Computed values

compound  symmetry  theory  remark  result  experiment
Be1 Cd1 O2  Pmn2_1  GGA-PBEsol  without LO-TO splitting  top optical phonon 816 cm⁻¹  -
orthorhombic BaF2  Pnma  r²SCAN  -  elastic Debye temperature 252.5 K  BaF2 (Fm-3m): Debye temperature 282 K (from elastic constants, ultrasonic elastic constants at low temperature)